Calculated properties

cesium strontium bromide (CsSrBr₃) (Cm), at the lattice parameters of CsSrI₃ by HSE06@PBE (remark: doubtful: the cells may differ in a second way, such as a distortion that only some of them made, so their differences needn't come from the stated change) → theoretical smallest direct gap 5.168 eV
ordered In₀.₅Ga₀.₅S₀.₅Se₀.₅, 2D sheet, +2% uniaxial strain along the shortest lattice vector, other dimensions fixed by HSE03 (remark: doubtful) → electron affinity 4.49 eV
ordered W₀.₇₅Mo₀.₂₅SSe (P3m1) by LDA → theoretical band gap 0.69 eV
MgZn3Se4 (P3m1) by SevenNet-0 (machine-learned potential) → elastic constant C44 17.79 GPa
GeBi₄Te₇ (P-3m1), under uniaxial strain of -0.75% in the [1-100] direction by LDA → theoretical band gap 0.40 eV; vs measured: unstrained GeBi4Te7 (P-3m1): band gap 0.21 eV (powder, temperature dependence of resistivity in the intrinsic region)
Ca2ZnO2Cl2 (I4/mmm), at 5 GPa by PBEsol → lowest optical phonon at the zone centre (negative if imaginary) 112.6 cm⁻¹
MoPt₂Si₃ (Pmc2₁), under uniaxial strain of -0.75% in the [001] direction by PBE → density of states within about 0.4 eV of the Fermi level 0.222 states/eV per atom, energy relative to the unstrained cell 0.750 meV/atom, uniaxial stress, positive in tension -2.188 GPa
2H-copper indium oxide by PBEsol → electron effective mass 0.49 electron masses